First-principles data

crystal; space group; system; lab value; theory; remark; result
VCr3B8; Pm; -; -; PBEsol; -; bulk modulus K 293 GPa
SmNiB4; I4/mmm; -; -; r2SCAN; -; bulk modulus K 194 GPa
AlSb; Pm-3n; -; AlSb (cubic, F-43m): formation enthalpy -50.2 kJ/mol (298 K); r²SCAN+rVV10; -; ΔHf -0.01 eV/atom
MnFe3Ni4; I4/mmm; -; -; r2SCAN; -; "max. atomic moment 3.53 μB; saturation magnetization 1.97 T; magnitude of the spin polarization at the Fermi level 58 %; energy by which FM order is favored over the best competing order 79 meV per magnetic atom"
tetragonal chalcocite (Cu2S); -; temperature: 600, carriers: holes, doping: 19; -; AMSET, without screening, in r²SCAN with spin-orbit coupling; -; "p-type carrier mobility at 600 K computed with AMSET 8 cm²/Vs; thermoelectric power from AMSET for 10¹⁹ holes/cm³ at 600 K 573 μV K⁻¹; (S²σ)_max for hole doping (AMSET, T = 600 K) 29.4 μW/(cm K²)"
(NO)(BF4); Pnma; -; density 2.185 g/cm³ (orthorhombic); HSE06+D3; -; "computed lowest direct bandgap 4.95 eV; density 2.19 g/cm^3; E_hull (compound itself excluded from the hull) -67 meV/atom"
Mn2GaGe2N5; C222; temperature: 300; -; Boltzmann equation in r²SCAN; without scattering by spins; "orientationally averaged κ_lat at 300 K from r2SCAN 43.8 W m-1 K-1; lowest directional κL at 300 K (r2SCAN, phonon BTE) 40.33 W m-1 K-1; lattice thermal conductivity anisotropy ratio κ_max/κ_min at 300 K (BTE, r2SCAN) 1.14"
Ba2LuTaS6(100) surface; P21/c; -; -; r2SCAN; -; surface energy γ 0.59 J m-2
Cu3SiTe3; P-31m; -; -; HSE06; -; computed electronic band gap 0.31 eV
ScAsS3; Cmc21; -; -; HSE06; -; computed lowest direct bandgap 2.12 eV
Li5US5; C2/m; -; -; r²SCAN, with HSE06's ε∞; -; "maximum zone-center phonon frequency with LO-TO splitting 457 cm-1; static birefringence Δn(0) 1.41"
Ta2ReMn; Fm-3m; -; -; r²SCAN, with independent particles; -; "k_film(365 nm) 3.48; index of refraction of the film at 365 nm 3.40"
MgAl7; Fm-3m; spin-orbit: if heavy; -; isotropic Eliashberg theory in r²SCAN; -; Tc (iso. Eliashberg, r2SCAN, incl. any SOC correction) 0.2 K
Ca2BiNbO6; P21/c; -; -; r2SCAN; -; ΔHf -2.70 eV/atom
InMoSe2; P63/mmc; spin-orbit: if heavy; -; r²SCAN with the coupling to phonons; -; electronic heat capacity coefficient calculated with r2SCAN, after any correction for spin-orbit interaction 8.54 mJ/(mol K²)
CaInF3; R3m; -; -; an optimally tuned hybrid with spin-orbit coupling; -; computed electronic band gap 5.50 eV
WNiB2; Pnma; (001) surface, no spin; -; r2SCAN; -; surface energy γ 2.50 J m-2
InZrSe3; P-3m1; -; -; r²SCAN+rVV10; -; "density 5.45 g/cm^3; E_hull (compound itself excluded from the hull) 18 meV/atom; E_coh 4.53 eV/atom"
Zn(NH2)Cl; I4mm; -; -; r2SCAN; -; ΔHf -0.72 eV/atom
AgGaSi2As2P2; C2; carriers: holes; -; a model fitted to full electron-phonon transport (PBEsol, on bands fitted to HSE06's, with spin-orbit coupling); -; maximum power factor S²σ with holes as carriers 12 μW/(cm K²)
MgTa3N4(10-10) surface; P-3m1; -; -; r2SCAN; -; surface energy γ 2.06 J m-2
calcite-type GaBO3(10-14) surface; R-3c; -; -; r²SCAN+rVV10; -; surface energy γ 1.10 J m-2
Ni2BeAl; Fm-3m; -; -; r2SCAN; -; cell volume per atom 10.3 Å3/atom
BiRhTe; P213; temperature: 600, bands: hse06, carriers: electrons, doping: 19; -; strained cells' levels (r²SCAN, without spin-orbit coupling); -; electron DP constant 2.4 eV
KSiH3; P21/m; -; KSiH3 (Pnma): volume 16.26 Å³/atom (diffraction); r2SCAN; -; cell volume per atom 16.1 Å3/atom
Li6Zn2In4Ga8Se12S5; P-3m1; -; -; r²SCAN with independent particles and HSE06's gap, at long wavelengths; -; "independent-particle birefringence Δn in the long-wavelength limit 0.024; static refractive index in the independent-particle approximation 2.58"
VCrGa2; I4/mmm; -; -; PBEsol; -; bulk modulus K 137 GPa
TaNb2Mo3(0001) surface; P-3m1; -; -; r2SCAN; -; surface energy γ 3.08 J m-2
NaCdBS3; Cc; -; -; a fit to the RPA's screening (on r²SCAN's bands); -; range-separation parameter 1.24 Å⁻¹
MgCuGe; P4/nmm; -; -; PBEsol; -; "G 37 GPa; Young's modulus 96 GPa"
ordered YSe0.75S0.25; I4/mmm; -; -; r²SCAN+rVV10; -; net magnetization 0.00 μB per atom
Co3BeSi4; P4/mmm; -; -; PBEsol; the magnetic order is undecided; "max. atomic moment 0.16 μB; saturation magnetization 0.02 T; magnitude of the spin polarization at the Fermi level 6 %; energy by which FM order is favored over the best competing order 0.0 meV per magnetic atom"